La₅As₄Bi(110) surface (space group I4/mmm), 9.3 Å thick layer by HSE12s (remark: doubtful: the k-points may have missed a band edge, or a crossing of bands) => electron affinity χ 3.78 eV
Na₃LiMn₂Br₄Cl₄ (space group Pm) by MACE-MPA-0 (machine-learned potential) => volume 26.6 Å³/atom
Pd₆SnTe₂(100) surface (space group I4mm), 8.0 Å thick layer by HSE06 hybrid DFT => E_vac − E_F 4.68 eV
ScCu₄Sn (space group F4̄3m), substitutional Zn impurity at the Cu site, site fraction 1/16 by GAM (remark: doubtful: it includes the strain energy of another functional's geometry) => substitution energy 0.25 eV
Sr₂AsCl(112̄0) surface (space group R3̄m), 8.9 Å thick layer by HSE06 hybrid DFT => calculated minimum vertical band gap 1.574 eV
Pt₂AuCu (space group P6₃/mmc), substitutional Zn impurity at the Cu site, 25% Zn substitution by HSE06 hybrid DFT => near-Fermi-level density of states (DOS, window half-width ≈ 0.4 eV) 0.353 states/eV per atom
Cd3Zn2Se4Te (space group R3m), neutral Zn vacancy (next to 3 Se and 1 Te), 40-atom cell, from the pure elements by DFT (PBEsol) (remark: doubtful) => energy of formation 2.14 eV
ScNbO4 (space group C2/m), (110) surface, 7.4 Å film by WC => calculated E_g 3.51 eV; vs lab value: ScNbO4 (P2/c): optical gap = 4.8 eV (from a fit with excitons, not a Tauc plot, at room temperature, by diffuse reflectance, on a powder)
Ti₂Nb₂GaC₃ (space group P6₃/mmc) by PBEsol+DMFT => largest persistent d-electron local moment in the paramagnet 0.098 Bohr magnetons, largest instantaneous d-shell magnetic moment 1.655 Bohr magnetons
In2GaP3 (space group Pmn21), Si substituting for Ga, 1 in 4 by r2SCAN meta-GGA => a-axis length 4.134 Å, unit cell dimension b 12.22 Å, c-axis length 5.636 Å, average bond length at the dopant site (4 nearest neighbors) 2.315 Å, change in cell volume per atom -0.350 %
Sn₂Te₂Se (space group R3̄m), two-dimensional crystal, 1 monolayer by r2SCAN meta-GGA (remark: doubtful: it includes the strain energy of another functional's geometry) => enthalpy of formation -0.27 eV/atom
AuSnSbTe3 (space group P21/m), (010) surface, 4.3 Å film by DFT (PBEsol) => specific surface energy 0.25 J m-2
Zr₂CoGe (space group Pmc2₁) by HSE06 hybrid DFT (remark: doubtful: it includes the strain energy of another functional's geometry) => enthalpy of formation -0.52 eV/atom
Ru₇Co (space group P6̄m2), substitutional Fe impurity at the Ru site (site 4 of 4), 14.3% Fe substitution by r2SCAN meta-GGA => near-Fermi-level density of states (DOS, window half-width ≈ 0.4 eV) 0.864 states/eV per atom, spin polarisation near the Fermi level -13.70 %, total magnetic moment per cell 4.411 Bohr magnetons, maximum spin magnetic moment on a single atom 3.010 Bohr magnetons
TaW₃S₇Se (space group Cm), substitutional Br impurity at the S site (site 2 of 7), site fraction 1/14 by rVV10 (remark: doubtful: the average over energy may be far from the value at the Fermi level itself, and can even change the other way) => near-Fermi-level density of states (DOS, window half-width ≈ 0.4 eV) 0.255 states/eV per atom
Mg2AuAg (space group Fm-3m), (110) surface, 9.2 Å film by WC => near-Fermi-level density of states (DOS, window half-width ≈ 0.2 eV) 0.371 states/eV per atom
InGa₃N₃As (space group Cm), substitutional Si impurity at the N site (next to 3 Ga and 1 In), site fraction 1/12 by r2SCAN meta-GGA => substitution energy 1.55 eV
CdHg2Te3 (space group Pmm2) by r2SCAN meta-GGA => a-axis length 4.648 Å, unit cell dimension b 13.95 Å, c-axis length 6.556 Å
AgCu₂ (space group Cm) by DFT-LDA => near-Fermi-level density of states (DOS, window half-width ≈ 0.4 eV) 0.298 states/eV per atom
SnGeSi(010) surface (space group Imma), 6.3 Å film with H-terminated surfaces by HSE06 hybrid DFT => IP 4.38 eV
Ti4AuIn3 (space group P4/mmm), (110) surface, 4.2 Å film by r2SCAN meta-GGA => E_vac − E_F 4.22 eV
Mo₃Ge₂Si₄(110) surface (space group I4/mmm), 9.1 Å thick layer by DFT (PBEsol) => calculated E_g 0.00 eV
Li₂TiTeO₆ (space group R3), substitutional Ta impurity at the Ti site, site fraction 1/4 by DFT (PBEsol) => substitution energy 0.52 eV
barium manganese tungstate (space group I4/mmm), substitutional Ta impurity at the W site, site fraction 1/4 by HSE06 hybrid DFT (remark: not the ground state; doubtful) => calculated largest E_g near the Fermi energy 1.518 eV
CrAu8Ag2 (space group P-1) by DFT (PBEsol) (remark: not the ground state) => enthalpy of formation 0.01 eV/atom
Ag₂CdGeSe₂Te₂(110) surface (space group Fmm2), 9.2 Å thick layer by HISS+SOC => calculated E_g 1.56 eV
Cd8Se5Te3 (space group Pm), P substituting for Se (site 1 of 5), 1 in 10 by DFT-LDA (remark: doubtful: it includes the strain energy of another functional's geometry) => substitution energy 1.81 eV
Mg₂InCr₃S₈ (space group R3̄m) by r2SCAN+rVV10 (remark: not the ground state) => maximum spin magnetic moment on a single atom 2.908 Bohr magnetons
CaCo₂P₂ (space group P3₂21) by GW (G0W0 from HSE06) => calculated largest E_g near the Fermi energy 0.758 eV, calculated HOMO-LUMO energy gap ΔE_HL 0.758 eV
LaRhSi(001) surface (space group P2₁3), 6.3 Å thick layer by HSE12s+SOC => calculated E_g 0.00 eV; vs lab value: bulk LaRhSi (cubic, P213): band gap = 0 eV (a metal, no gap)
CrB-type nickel monoboride by DFT (PBEsol) => volume 7.8 Å³/atom; vs lab value: volume = 8.02 Å³/atom (diffraction)
alpha′-Ag3In (space group Pm-3m), Al substituting for Ag, 1 in 24 by r2SCAN meta-GGA => near-Fermi-level density of states (DOS, window half-width ≈ 0.4 eV) 0.282 states/eV per atom